1. trigonal Ti2VAlC2 [P3m1], with the lattice vectors of Ti2NbAlC2: PBEsol (remark: doubtful) phonon-limited resistivity at 300 K 42.5 μΩ cm
2. Ta [Im-3m], -1.5% biaxial strain in the (111) plane, other dimensions held: r²SCAN mean distance to the nearest neighbour 2.826 Å, shortest distance from Ta to its first shell of neighbours 2.826 Å, longest distance from Ta to its first shell of neighbours 2.864 Å
3. moganite (SiO2) [C2/c], +3% biaxial strain in the (100) plane, other dimensions held: r²SCAN static permittivity 4.2; vs expt.: unstrained SiO2 (amorphous, fused quartz): static permittivity 3.78 (at 1 kHz)
4. monoclinic SnPtS2Te2 [P2/m]: r2SCAN+rVV10+SOC energy of formation -0.42 eV/atom
5. chalcopyrite silver aluminum sulfide, +2% uniaxial deformation along [001]: PET-OMAD-S (machine-learned potential) energy relative to the unstrained cell 0.964 meV/atom, uniaxial stress, positive in tension 0.760 GPa
6. cubic IrRhZnGa [F-43m]: vdW-DF-C09 volume 13.5 Å³/atom
7. tetragonal Co2CrTe4 [P-42m]: BEEF-vdW (remark: not the ground state; doubtful; without LO-TO splitting) top optical phonon 299 cm-1
8. WRuAg2 [Amm2]: HSE06 theoretical band gap 0.00 eV
9. Ti4MoAl [P4/mmm]: r²SCAN resistivity times mean free path, ρλ (along c) 38.57 10⁻¹⁶ Ω m²
10. 1T-TaTe2 [P-3m1]: LDA density of states within about 0.4 eV of the Fermi level 0.564 states/eV per atom
11. monoclinic Zn3PI3 [Pm], -3.6% uniaxial deformation along [100]: r²SCAN energy relative to the unstrained cell 7.937 meV/atom, uniaxial stress, positive in tension -2.374 GPa
12. cubic MnCoNiMg [F-43m]: PBEsol density of states within about 0.2 eV of the Fermi level 0.524 states/eV per atom, mean Fermi velocity 1.738 10⁵ m/s, spin polarisation near the Fermi level 58.13 %, shear modulus (Hill average) 76.20 GPa, Young's modulus (Hill average) 195.5 GPa, elastic constant C11 210.1 GPa
13. trigonal Sc2GaAlN4 [P3m1]: PBEsol energy of formation -1.35 eV/atom
14. monoclinic Co2Fe3 [C2/m], (001) in-plane biaxial strain of +2.4%: MEAM (force field) lowest optical phonon at the zone centre (negative if imaginary) 78.03 cm⁻¹
15. InAl3Ga3P4Sb3 [Cm], -3% biaxial strain in the (001) plane: PBEsol theoretical smallest direct gap 0.194 eV
16. MgTe [P42/mnm], at 1.5 GPa: SCAN+rVV10 volume 33.3 Å³/atom; vs expt.: MgTe (P63mc) at ambient pressure: volume 32.42 Å³/atom (diffraction)
17. RbIn2ClBr2 [I4/mmm]: PBEsol mean electronic relative permittivity 5.117, long-wavelength refractive index (mean over directions) 2.262
18. rhombohedral GaAlN2 [R-3m]: r²SCAN lattice constant a 2.922 Å, lattice constant c 14.32 Å, density 5.868 g/cm³, mean distance to the nearest neighbour 2.052 Å, shortest distance from Al to its first shell of neighbours 2.037 Å, longest distance from Al to its first shell of neighbours 2.037 Å
19. tetragonal Cs2MgH4 [I4/mmm], -0.8% uniaxial deformation along [100]: HSE06 volume 19.7 Å³/atom; vs expt.: unstrained Cs2MgH4 (Pnma): volume 23.59 Å³/atom (diffraction)
20. tetragonal FeCo2AlC [P4/mmm]: PBEsol+DMFT largest lasting moment of a d shell in the paramagnet 0.622 μB, largest instantaneous moment of a d shell 1.822 μB, mass enhancement of the quasiparticles 1.868
21. GaAlB2N4 [Amm2], -2.25% biaxial strain in the (001) plane, other dimensions held: r²SCAN energy relative to the unstrained cell 17.44 meV/atom, mean in-plane stress, positive in tension -15.15 GPa
22. monoclinic Ba3CdSn2O8 [Pm]: HSE06 theoretical band gap 3.38 eV
23. tetragonal MnFe2Al3 [P4/mmm], at 12 GPa: PBEsol volume 11.2 Å³/atom
24. YPdAs [P-6m2]: PET-OMat-S (machine-learned potential) elastic constant C44 37.76 GPa, Poisson's ratio (Hill average) 0.319, longitudinal speed of sound in a polycrystal 4.483 km/s, transverse speed of sound in a polycrystal 2.310 km/s, elastic Debye temperature 281.7 K
25. alpha-tantalum hemicarbide, shear strain of +2.4% between the [11-20] and [1-100] directions: MACE-MPA-0 (machine-learned potential) lowest optical phonon at the zone centre (negative if imaginary) 111.4 cm⁻¹
26. cubic nickel disilicide [Fm-3m], (110) in-plane biaxial strain of -2.25%: optB86b-vdW volume 13.1 Å³/atom; vs expt.: unstrained NiSi2 (Fm-3m): volume 13.17 Å³/atom (diffraction)
27. cubic NaMgAs [F-43m]: PBEsol (remark: without LO-TO splitting) top optical phonon 227 cm-1
28. tetragonal ZrTiGe [I4/mmm]: HSE06 (remark: doubtful: it includes the strain energy of another functional's geometry) energy of formation -0.80 eV/atom
29. rhombohedral Hf2NiAl3 [R-3m]: LDA (VWN) theoretical band gap 0.00 eV
30. cubic boron arsenide, +2% [001] uniaxial strain, lateral dimensions fixed: HSE06 theoretical band gap 1.72 eV; vs expt.: unstrained BAs (cubic (zinc blende), F-43m): band gap 1.82 eV (single crystal, 300 K, UV-visible absorption)
31. rhombohedral CdGa4As4S [R3m], with the lattice vectors of ZnGa4As4S: PBEsol theoretical smallest direct gap 0.677 eV
32. hexagonal Mg3Pd2Ag3 [P-62m]: HSE06 theoretical band gap 0.00 eV